{"compound": "alpha-SnO", "space_group": "P4/nmm", "system": "2D sheet, number of layers: 5", "method": "PBE+D3(BJ)", "calculated band-gap energy [eV]": 0.17, "lab value": "SnO (P4/nmm): optical gap 4.2 eV (nanostructure, 1 layer, electron energy-loss onset)"}
{"compound": "In2Al8P5SbAs4", "space_group": "Cm", "method": "HSE06@PBE", "calculated band-gap energy [eV]": 1.46}
{"compound": "Rb4PbCl6", "space_group": "R-3c", "method": "GGA-PBE", "calculated band-gap energy [eV]": 4.36}
{"compound": "BaCaSr2Zr4O12", "space_group": "Imm2", "method": "mBJ", "calculated band-gap energy [eV]": 4.50}
{"compound": "TaNbSe2Te2", "space_group": "Cm", "system": "sheet, 1 layer", "method": "PBE+D3(BJ)", "calculated band-gap energy [eV]": 0.00}
{"compound": "CuAlTi2O6", "space_group": "R3", "method": "GW (G0W0@PBEsol)", "calculated band-gap energy [eV]": 1.93}
{"compound": "ilmenite-type LiNbO3(11-20) slab", "system": "t_film = 10.4 Å", "method": "GGA-PBE", "calculated band-gap energy [eV]": 3.77, "lab value": "bulk LiNbO3 (R3c): band gap 4.0 eV (approximate value)"}
{"compound": "rhombohedral In2O3(0001) slab", "system": "t_film = 4.9 Å", "method": "r²SCAN", "calculated band-gap energy [eV]": 1.64, "lab value": "bulk In2O3 (corundum (α), R-3c): optical gap 3.7 eV"}
{"compound": "In2NP", "space_group": "P3m1", "system": "(11-20) surface, 5.8 Å film", "method": "HSE", "calculated band-gap energy [eV]": 1.28}
{"compound": "t-ZrO2(100) slab", "system": "t_film = 7.2 Å", "method": "GGA-PBE", "calculated band-gap energy [eV]": 3.51, "lab value": "bulk ZrO2 (tetragonal, P42/nmc): band gap 5.8 eV"}
{"compound": "MnCrAl2O4Cl4", "space_group": "Fmm2", "method": "vdW-DF-cx", "remark": "doubtful: the gap is so narrow that the bands may be crossed or inverted", "calculated band-gap energy [eV]": 0.12}
{"compound": "NiAs-type MgTe(10-10) slab", "system": "t_film = 10.9 Å", "method": "GGA-PBEsol", "calculated band-gap energy [eV]": 1.42, "lab value": "bulk MgTe (phase not stated): band gap 3.6 eV"}
{"compound": "TaPO5", "space_group": "P4/nmm", "method": "GGA-PBE", "calculated band-gap energy [eV]": 3.84}
{"compound": "AgP2", "space_group": "P21/c", "method": "HSE06@PBE", "calculated band-gap energy [eV]": 1.26}
{"compound": "Al2In2PAs3", "space_group": "Pmm2", "method": "HSE", "calculated band-gap energy [eV]": 1.36}
{"compound": "Cu5Al", "space_group": "P2/m", "system": "(001) surface, 6.3 Å film", "method": "GGA-PBE", "calculated band-gap energy [eV]": 0.00}
{"compound": "RuCuAl4(100) slab", "space_group": "P4/nmm", "system": "t_film = 6.2 Å", "method": "PBE+rVV10L", "calculated band-gap energy [eV]": 0.00}
{"compound": "CdSiCTe", "space_group": "P3m1", "method": "GGA-PBEsol", "calculated band-gap energy [eV]": 0.00}
{"compound": "BeZn3S3Se", "space_group": "Cm", "method": "MS2", "calculated band-gap energy [eV]": 2.38}
{"compound": "MgSnCS(11-20) slab", "space_group": "R3m", "system": "t_film = 3.8 Å", "method": "HSE", "calculated band-gap energy [eV]": 1.63}
{"compound": "TiSiN2O", "space_group": "Cc", "method": "HSE", "calculated band-gap energy [eV]": 3.81}
{"compound": "Hf4AuCu", "space_group": "C2/m", "system": "(100) surface, 17.2 Å film", "method": "revPBE", "calculated band-gap energy [eV]": 0.00}
{"compound": "ordered PbSe0.5S0.5", "space_group": "P4/mmm", "method": "B3PW91", "calculated band-gap energy [eV]": 1.24, "lab value": "PbSe0.5S0.5 (alloy, Fm-3m): band gap 0.33 eV (300 K)"}
{"compound": "Cu3MgCd2P4", "space_group": "P-42m", "method": "LDA", "calculated band-gap energy [eV]": 0.00}
{"compound": "La2HgPbSi2(010) slab", "space_group": "Imm2", "system": "t_film = 4.6 Å", "method": "LDA", "calculated band-gap energy [eV]": 0.00}
{"compound": "MgAg2", "space_group": "Cmcm", "system": "(001) surface, 7.1 Å film", "method": "r²SCAN", "calculated band-gap energy [eV]": 0.00}
{"compound": "ordered Si1.5Ge1.5N4", "space_group": "R-3m", "method": "PBE0", "calculated band-gap energy [eV]": 3.63}
{"compound": "Ni3Cu3Al2(11-20) slab", "space_group": "R-3m", "system": "t_film = 8.1 Å", "method": "r2SCAN+rVV10", "calculated band-gap energy [eV]": 0.00}
{"compound": "In2PAs", "space_group": "R3m", "system": "(11-20) surface, 6.3 Å film", "method": "GGA-PBEsol", "calculated band-gap energy [eV]": 0.46}
{"compound": "BiSb(010) slab", "space_group": "P21/m", "system": "t_film = 11.2 Å", "method": "r²SCAN", "calculated band-gap energy [eV]": 0.24}
{"compound": "PbCl2", "space_group": "Fm-3m", "system": "(110) surface, 7.3 Å film", "method": "HSE", "calculated band-gap energy [eV]": 4.11, "lab value": "PbCl2 (Pnma): band gap 4.86 eV (probably a direct gap, at an unstated temperature, from optical spectra, on microcrystals embedded in NaCl)"}
{"compound": "BiInI2Br4", "space_group": "P1", "system": "sheet, 1 layer", "method": "PBE0@PBE", "calculated band-gap energy [eV]": 3.79}